Computed values

- ZrAl₂O₅ in Cmcm, (001)-plane biaxial strain: +2%: PBEsol mean atomic volume 11.3 A^3/atom
- AlGaAs₂ in P3m1, (0001)-plane biaxial strain: -0.75%: PBEsol mean atomic volume 22.7 A^3/atom
- BiCsF₆ in R3̄, (0001)-plane biaxial strain: +0.5%: PBE+D3 calculated band gap 2.91 eV
- Ge₃C in P3m1, +4.5% shear deformation between [11̄00] and [0001]: PBEsol density of states N(E) averaged over approximately EF ± 0.2 eV 0.192 states/eV per atom, E_strain 5.443 meV atom⁻¹, τ 2.256 GPa
- Mo₂SSe₂Te in P3m1, P3m1 ordering, 27% unlike pairs: r²SCAN+D3(BJ) mean atomic volume 20.9 A^3/atom
- CdMn2O4 in I41/a: SevenNet-0 (machine-learned potential) (remark: not the ground state; without LO-TO splitting) top zone-centre optical mode 604 cm⁻¹
- rhombohedral FeBiO₃, (0001)-plane biaxial strain: +1.5%: PBEsol lattice parameter along the a axis 5.628 Å, c 13.47 Å, mass density 8.439 g/cc, avg. NN distance rNN 2.019 Å, min. Bi–1NN distance 2.302 Å, maximum first-shell bond length around bismuth 2.470 Å [experimental value: unstrained FeBiO3 (rhombohedral R3c): density 8.33 g/cm³ (powder, X-ray density, XRD Rietveld); unstrained FeBiO3 (rhombohedrally distorted perovskite, R3c): a = 3.965 Å (300 K)]
- AlScN₂ in Pmmn: PET-OMat-S (machine-learned potential) E_f -1.54 eV per atom
- TaTiGe₂Si₂ in C2: PET-OMAD-S (machine-learned potential) E_f -0.51 eV per atom
- Si₂GeO₆ in C222, (001)-plane biaxial strain: +2%: LDA calculated band gap 4.54 eV
- PtPdSe₂S₂, freestanding sheet: PBE ionisation energy 5.34 eV
- NiBr₂ in P3̄m1, initial structure: 1T (octahedral): rev-vdW-DF2 (remark: doubtful: the cells may be in different spin or electronic states, so their differences needn't come from the stated change) E − E(P42/mnm) -75.89 meV atom⁻¹
- V₈CN in P4/mmm: MACE-MPA-0 (machine-learned potential) C44 15.45 GPa
- SnSi₃Ge₄ in R3m, (101̄0)-plane biaxial strain: -2.4%: PBEsol mean atomic volume 22.7 A^3/atom
- HfZrO₄ in P4̄m2, under an applied pressure of 12 GPa: LDA electron effective mass 0.77 m0
- KRbVF6 in F-43m: SCAN density of states N(E) averaged over approximately EF ± 0.2 eV 0.843 states/eV per atom, spin polarization near the Fermi level 100 %, maximum site-projected spin moment 0.971 μB
- Ru3Se4, sheet: PBEsol work function Φ 4.25 eV
- Zn2Al5 in C2/m, +3% biaxial strain in the (001) plane, other dimensions held: r2SCAN density of states N(E) averaged over approximately EF ± 0.2 eV 0.352 states/eV per atom, mean in-plane normal stress in the tension-positive convention 5.281 GPa
- CoPd3Ge2Si2 in P4mm: PET-OMat-S (machine-learned potential) lowest optical phonon frequency at Γ (imaginary shown as negative) 39.32 cm⁻¹
- NiPdSi in F4̄3m: MACE-MPA-0 (machine-learned potential) C11 141.6 GPa, C12 128.1 GPa, C44 -29.45 GPa
- Cd₂SeTe in P3m1, (0001)-plane biaxial strain: -1.5%: PBE εzz (z normal to the (0001) plane) 1.178 %
- Ga2InP3 in P3m1, -0.75% biaxial strain in the (0001) plane: optB88-vdW hole effective mass mh* harmonically averaged over directions 0.198 m0
- SnPb₂Se₂Te in I4mm, [100] axis strained by -2.25%, remaining dimensions unchanged: PBEsol E_strain 4.191 meV atom⁻¹, uniaxial stress (tension positive) -2.022 GPa
- alpha-MoO₃ in Pnma: PBEsol (remark: doubtful: it includes the strain energy of another functional's geometry) E − E(P21/m) -0.07 meV atom⁻¹
- ZrLa₂BaO₆ in P2₁/c, -2% uniaxial strain parallel to [010]: PBEsol lattice parameter along the a axis 10.25 Å, lattice parameter b 5.420 Å, c 6.037 Å, mass density 5.965 g/cc, avg. NN distance rNN 2.207 Å, min. O–1NN distance 2.080 Å
- B2 CoFe in Pm-3m, +1% uniaxial strain along [111]: WC magnetic moment 2.22 Bohr magnetons per atom [experimental value: unstrained CoFe (ordered CsCl type, Pm-3m): saturation moment per atom 2.5 μB (298 K, atomically ordered, approximate value)]
- Al₅P₂As₃ in R3m, (0001)-plane biaxial strain: +0.5%: PBE electron effective mass 0.33 m0
- RbBr in Fm3̄m, constrained to the KBr lattice: LDA calculated band gap 4.11 eV [experimental value: unstrained RbBr (rocksalt, Fm-3m): band gap 7.4 eV]
- NbSi₅C₆ in P3m1: MACE-MPA-0 (machine-learned potential) E_f -0.17 eV per atom
- CrBaOF₄ in Fdd2: r2SCAN maximum site-projected spin moment 2.080 μB
- Al₂Ga₄Sb₂PN₃ in Pm, +0.8% uniaxial strain parallel to [001]: PBEsol lattice parameter along the a axis 6.972 Å, lattice parameter b 3.331 Å, c 9.442 Å, mass density 4.924 g/cc, avg. NN distance rNN 2.083 Å, min. Sb–1NN distance 2.553 Å
- AlGaIn₂O₆ in R3, (0001)-plane biaxial strain: -1.6%: WC (remark: doubtful) hole effective mass mh* harmonically averaged over directions 2.078 m0